Computed values

With GFN1-xTB (tight binding), we obtain for trigonal GaAlAs2 (P3m1) an atomic volume of 22.8 Å³ per atom.
Calculations on Pb3ZrTi2O9 (P4mm) with PBE yield a ΔEf of -2.35 eV atom⁻¹.
With PET-OMat-S (machine-learned potential), we obtain for trigonal Ba2EuSi6 (P-3m1) a bulk elastic modulus of 53 GPa.
Calculations on rhombohedral CdZn4Se5 (R3m) with PET-OMat-S (machine-learned potential) yield a ΔEf of -0.68 eV atom⁻¹.
With r2SCAN, we obtain for ZrTaW2Si8 (C222) (-1% uniaxial strain along [100]) a DOS within ~0.4 eV of EF of 0.322 states/eV per atom.
With GFN1-xTB (tight binding), we obtain for GeSi5N8 (Pm) (-1% uniaxial strain along [010]) an electron effective mass m* of 0.89 m0.
Calculations on ScIn3N4 (P3m1) with r2SCAN yield a softest optical mode frequency at q = 0 (negative if unstable) of 68.02 cm⁻¹.
With WC, we obtain for cubic LaAl6 (Pm-3m) a ΔEf of 0.58 eV atom⁻¹.
When unstrained GaN (wurtzite, P63mc) is measured, the band gap is 3.5 eV (300 K). Calculations on GaN (+2.4% biaxial strain in (10-10), no Poisson relaxation) with HSE06@PBE yield a calculated direct band gap of 2.442 eV.
With PBEsol, we obtain for trigonal TiMoC (P3m1) (uniaxial strain ε = +1% along [0001]) an average transverse strain of -0.201 %.
With PBEsol, we obtain for cubic Ti4CoIr3Sb4 (P-43m) a softest optical mode frequency at q = 0 (negative if unstable) of 97.45 cm⁻¹ and a birefringence n∥ − n⊥ relative to the optic axis of 0.000.
With vdW-DF2, we obtain for monoclinic ScB3O6 (C2) an atomic volume of 12.0 Å³ per atom.
Experiment gives unstrained NbN (P-6m2) a volume of 10.44 Å³/atom (diffraction). Calculations on WC-type NbN ((0001) in-plane biaxial strain of +1.5%) with SevenNet-0 (machine-learned potential) yield an atomic volume of 11.3 Å³ per atom.
Calculations on monoclinic Na2LiBi3S6 (P2/m) with PBEsol (remark: doubtful: it includes the strain energy of another functional's geometry) yield a ΔEf of -0.70 eV atom⁻¹.
With LDA, we obtain for monoclinic Li6S2HI (C2) a calculated direct band gap of 3.575 eV.
Calculations on cubic SrZrFe4 (F-43m) (at 4 GPa) with r2SCAN yield a net magnetic moment μ of 1.25 μB per atom.